Simulation summary

hexagonal GaAg2Co2Sb (No. 187) / DFT-PBEsol / volume 15 Å³ per atom
rhombohedral B7P2AsSb4 (No. 160) / PET-MAD-S 1.6 (machine-learned potential) / elastic constant C44 90.31 GPa / Poisson's ratio (Hill average) 0.186 / Vickers hardness (empirical estimate) 15.01 GPa / longitudinal speed of sound in a polycrystal 6.950 km/s / transverse speed of sound in a polycrystal 4.318 km/s / elastic Debye temperature 567.6 K
HfFeCo4 (F-43m) / DFT-r2SCAN / energy of formation -0.2 eV per atom
tetragonal InSc5N6 (No. 123), -2% (001) biaxial strain / DFT-r2SCAN / strain normal to the (001) plane 1.331 %
gamma′-Ni3Al (Pm-3m), +1% biaxial strain in the (001) plane / PET-OMat-S (machine-learned potential) / energy relative to the unstrained cell 1.307 meV/atom / mean in-plane stress, positive in tension 1.817 GPa
hexagonal In3Cu2Y3 (No. 189) / DFT-PBEsol / calculated band gap 0.0 eV
C10Br8 (P21/c) / PET-MAD-S 1.6+D3(BJ) (machine-learned potential) / volume 21 Å³ per atom [measured: C10Br8 (Pbcn): volume 20.44 Å³/atom (100 K, diffraction)]
rhombohedral Cu3NiCo4 (No. 166) / DFT-PBEsol / density of states within about 0.2 eV of the Fermi level 1.067 states/eV per atom / spin polarisation near the Fermi level -71.79 % / largest spin moment on one atom 1.607 μB
monoclinic CrZn2O4 (No. 15) / N12 / calculated band gap 0.9 eV
rhombohedral CdCs4As2 (No. 166) / BLYP+D3(BJ) / volume 47 Å³ per atom
D022 NbPd3 (I4/mmm), at 2 GPa / TPSS / volume 15 Å³ per atom [measured: NbPd3 (I4/mmm) at ambient pressure: volume 14.90 Å³/atom (diffraction)]
monoclinic BiAg2SbO4 (No. 5) / evGW0@PBEsol / calculated band gap 2.1 eV
rock-salt GaN (Fm-3m) / DFT-r2SCAN / Poisson's ratio (Hill average) 0.227 / longitudinal speed of sound in a polycrystal 7.883 km/s / transverse speed of sound in a polycrystal 4.684 km/s / elastic Debye temperature 732.4 K [measured: GaN (P63mc): longitudinal speed of sound 7.799 km/s (single crystal, average of measured single-crystal elastic constants), transverse speed of sound 4.444 km/s (single crystal, average of measured single-crystal elastic constants); GaN (wurtzite, P63mc): Poisson's ratio 0.23, Debye temperature 600 K]
antiperovskite SnBa3O, +2.4% (110) biaxial strain / DFT-r2SCAN / volume 34 Å³ per atom [measured: unstrained SnBa3O (Pm-3m): volume 32.34 Å³/atom (diffraction)]
YRh2Al2 (I4/mmm), on the lattice of YCo2Al2 / DFT-r2SCAN / elastic constant C33 278.1 GPa / elastic constant C44 42.71 GPa / Poisson's ratio (Hill average) 0.426 / longitudinal speed of sound in a polycrystal 5.874 km/s / transverse speed of sound in a polycrystal 2.104 km/s / elastic Debye temperature 283.5 K
orthorhombic Ti2Sb2TeSe (No. 44) / r2SCAN+rVV10 (remark: doubtful: it includes the strain energy of another functional's geometry) / energy of formation -0.7 eV per atom
monoclinic VMgI4 (No. 12), up-up-down spin configuration / HSE06+D3(BJ) / largest spin moment on one atom 2.670 μB / energy relative to the parallel start 9.006 meV per V atom
rhombohedral FeCr3Nb2 (No. 166) / MACE-MPA-0 (machine-learned potential) / volume 14 Å³ per atom
monoclinic Hf3Sc2YN6 (No. 12) / PET-OMAD-S (machine-learned potential) / lowest optical phonon at the zone centre (negative if imaginary) 140.0 cm⁻¹
C3H6Cl6Si3 (P-1), at 1 GPa / HSE06+D3(BJ) (remark: doubtful: the cell isn't fully relaxed) / calculated band gap 6.5 eV
tetragonal CoHf2 (No. 140) / PBEsol+DMFT / largest lasting moment of a d shell in the paramagnet 0.141 μB / largest instantaneous moment of a d shell 1.432 μB / mass enhancement of the quasiparticles 1.118
monoclinic Li4La4SiGe3 (No. 5) / DFT-r2SCAN / energy of formation -0.5 eV per atom
orthorhombic PtRu2W (No. 38) / DFT-PBEsol / volume 14 Å³ per atom
CuZr2Sb3 (P-4m2), +2% biaxial strain in the (001) plane / SevenNet-l3i5 (machine-learned potential) / energy relative to the unstrained cell 3.343 meV/atom / mean in-plane stress, positive in tension 0.730 GPa
Y10CdAg (Pmmm) / DFT-PBEsol / density of states within about 0.4 eV of the Fermi level 1.404 states/eV per atom / energy relative to the I4/mmm order -0.949 meV/atom
orthorhombic Pd3Ba2O5 (No. 65), 15 GPa / PBEsol+DMFT / largest lasting moment of a d shell in the paramagnet 0.024 μB / largest instantaneous moment of a d shell 0.800 μB
monoclinic CdCu2SiS4 (No. 5) / GW (G0W0 from r2SCAN) / calculated band gap 2.0 eV [measured: CdCu2SiS4 (Pmn21): band gap 2.52 eV (powder, UV/Vis/NIR diffuse reflectance)]
trigonal Bi2Ag3Ce (No. 164) / rMS-RPBEl / energy of formation -0.2 eV per atom
monoclinic BaLi2GeSTeSe2 (No. 8) / DFT-r2SCAN / energy of formation -1.3 eV per atom
RbSeO4F (P-1) / DFT-PBEsol / mean electron mass 2.83 electron masses
orthorhombic RhSrBaH5 (No. 44), uniaxial [100] strain of +1.2% / DFT-HSE06 / volume 15 Å³ per atom
C22H8S6 (P-1), at 1 GPa / rVV10 / lowest optical phonon at the zone centre (negative if imaginary) 36.30 cm⁻¹